Task: estimate the PBE0@PBE result for the (010) surface of GeSi2N4 [P21/m] (5.9 Å film).
Answer: electron affinity 3.82 eV

Q: What does DFT-PBEsol give for a neutral vacant cobalt site in tetragonal TaRuCo2 [P4/mmm] (simulation box of 32 atoms)?
A: The density of states within about 0.4 eV of the Fermi level is 1.119 states/eV per atom.

Q: What does LAK give for the (110) face of CsCl-type RbCl (d_slab = 13.7 Å)?
A: The electron affinity is 0.72 eV.
In the lab, RbCl (Fm-3m) shows an electron affinity of 0.5 eV (film, photoelectric yield with synchrotron radiation).

Task: estimate the vdW-DF-C09 result for rutile VO2 [P42/mnm].
Answer: density of states within about 0.4 eV of the Fermi level 0.549 states/eV per atom, spin polarisation near the Fermi level 80.59 % and largest spin moment on one atom 1.013 μB

Q: What does PBE+D3(BJ) give for orthorhombic SnGe [Pmma]?
A: The calculated band gap is 0.00 eV.

Task: estimate the DFT-PBE result for rhombohedral VTaC2 [R-3m].
Answer: lattice constant a 3.079 Å and lattice constant c 14.88 Å

Q: What does DFT-PBEsol give for orthorhombic Fe5PtNi4 [Pmmm]?
A: The density of states within about 0.4 eV of the Fermi level is 0.768 states/eV per atom, the spin polarisation near the Fermi level is -47.19 % and the largest spin moment on one atom is 2.796 μB.

Q: What does DFT-PBE give for the (100) face of orthorhombic ZrTiSi2 [Pmn2_1] (d_slab = 3.7 Å)?
A: The mean distance to the nearest neighbour is 2.524 Å, the distance between the film's outermost nuclei is 2.108 Å and the shortest distance between two atoms is 2.407 Å.

Q: What does DFT-PBEsol give for the (110) face of tetragonal BiTaO4 [I4_1/amd] (d_slab = 10.5 Å)?
A: The surface energy is 0.61 J/m².

Q: What does PET-OMat-S (machine-learned potential) give for a neutral silicon-on-nickel antisite defect in cubic CoNi3Si8 [Pm-3m] (24 atoms per supercell, pure elements as reference)?
A: The defect formation energy is 3.49 eV.

Q: What does DFT (LDA) give for the (10-10) face of rhombohedral Ni3C (d_slab = 5.2 Å)?
A: The work function is 4.76 eV.

Task: estimate the DFT-PBEsol result for the (11-20) face of hexagonal Sc2CuGeN4 [P-6m2] (d_slab = 8.5 Å).
Answer: surface energy 0.88 J/m²

Q: What does MACE-MPA-0 (machine-learned potential) give for cubic PbGe [F-43m]?
A: The volume is 32.1 Å³ per atom.

Task: estimate the DFT-PBEsol result for Mn2VPO7 [Cm].
Answer: energy of formation -2.06 eV per atom

Task: estimate the AM05 result for the (010) face of orthorhombic CoNiGeSi [Pmc2_1] (d_slab = 11.8 Å).
Answer: calculated band gap 0.00 eV

Task: estimate the PBE0@PBE result for the (010) face of monoclinic BaPI [Cc] (d_slab = 12.7 Å) (remark: doubtful: the cells may differ in a second way, such as a distortion that only some of them made, so their differences needn't come from the stated change).
Answer: ionization potential 4.66 eV

Task: estimate the rev-vdW-DF2 result for a neutral vacant niobium site in hexagonal NbWTe4 [P-6m2] (simulation box of 24 atoms).
Answer: density of states within about 0.4 eV of the Fermi level 0.347 states/eV per atom

Q: What does PET-OMat-S (machine-learned potential) give for Rb3KSe2Br12 [P-4m2]?
A: The volume is 35.5 Å³ per atom.

Task: estimate the DFT (LDA) result for the (311) face of gamma-Ni (d_slab = 5.2 Å).
Answer: net moment 0.63 μB per atom

Task: estimate the PBE+D3(BJ) result for a 2D form of Bi3Sb3Se8S.
Answer: mean electron mass 0.13 electron masses

Q: What does DFT-PBEsol give for the (0001) surface of alpha-quartz GeO2 [P3221] (19.0 Å film)?
A: The electron affinity is 4.99 eV.

Task: estimate the PET-OMat-S (machine-learned potential) result for rhombohedral In2NbVO6 [R-3] (remark: doubtful: it relaxed to a cell whose proportions differ from the given one's by over 8%).
Answer: shear modulus (Hill average) 50.95 GPa, Young's modulus (Hill average) 132.9 GPa, highest zone-centre vibration of the computed cell 543.6 cm⁻¹ and energy of mixing from InVO3 and InNbO3 in the R3c structure 106.2 meV/atom

Q: What does DFT-PBE give for a neutral vacant aluminum site (6-fold site) in monoclinic YAl3O6 [C2/m] (simulation box of 30 atoms)?
A: The mean outward shift of the defect site's first shell of neighbours is 0.235 Å and the largest shift of a host atom is 0.419 Å.

Q: What does rev-vdW-DF2 give for a substitutional chromium impurity at the tungsten site in hexagonal WSnSe4 [P-6m2] (1/4 substitution) (remark: doubtful)?
A: The substitution energy is 0.49 eV.